First-principles data

At the r²SCAN+D4 level, B2 TlBr shows a top Γ-point phonon frequency ν_max with the long-range dipole-dipole (LO-TO) correction of 109 cm⁻¹ and an ω_LO(q → 0) of 109 cm⁻¹. In the lab, it shows a zone-centre LO phonon of 101 cm⁻¹ (infrared reflectivity oscillator fit). At the vdW-DF-cx level, C15 CsBi2 shows an a-axis lattice constant of 9.621 angstrom. As measured, it has a = 9.76 Å (C15 Cu2Mg type). According to BLYP, YNiSi3 (space group Cmmm) has a formation energy per atom of -0.53 eV per atom. According to HSE06, double perovskite Sr2YTaO6 has an average volume per atom of 14.0 A^3/atom. Experimentally, it has a volume of 14.04 Å³/atom (293 K, diffraction). At the revTPSS level, sulvanite Cu3NbSe4 shows a computed minimum direct band gap of 1.82 eV. Measurements on Cu3NbSe4 (P-43m) find a smallest direct gap of 2.45 eV (powder, optical absorption). At the r²SCAN0 level, half-Heusler LaPdBi shows a formation energy per atom of -1.34 eV per atom. According to revPBE+D3, Eu3S4 (space group I-43d) has a net magnetization of 2.71 Bohr magnetons per atom. At the r²SCANh level, cubic BaSnO3 shows a computed minimum direct band gap of 3.00 eV. When it is measured, the smallest direct gap is 3.5 eV (cubic perovskite, approximate). According to BEEF-vdW, with its ensemble's spread, Co2FeGa (space group Fm-3m) has a formation energy per atom of -0.21 eV per atom. Measurements on it find a formation enthalpy of -103.2 kJ/mol, or -0.2674 eV/atom (powder, 298 K, high-temperature direct synthesis calorimetry). According to PBEsol, B2 RuGa (space group Pm-3m) has an a-axis lattice constant of 2.991 angstrom. Experimentally, it has a = 3.01 Å (CsCl type). According to HSE06, RbSn2Br5 (space group I4/mcm) has a formation energy per atom of -1.11 eV per atom. At the r²SCAN with independent particles and G0W0's gap, where absorption reaches 1 per μm level, NaCl-type LiH (r²SCAN-relaxed geometry) shows a computed optical gap of 5.46 eV.